Simulation summary

ordered Cd0.5Hg0.5Se0.5Te0.5 (P3m1, trigonal), biaxial ε∥ = -2%, (0001) plane by r2SCAN => volume 31.6 Å³ per atom
TiO2 (P42/nmc) by AM05 => volume 9.7 Å³ per atom [measured: TiO2 (P42/mnm): volume = 10.41 Å³/atom (diffraction)]
VCr2Te4 (C2/m, monoclinic) by PBEsol => volume 22.3 Å³ per atom
Ce2ZrO6 (Immm) by MACE-MPA-0 (machine-learned potential) => volume 12.8 Å³ per atom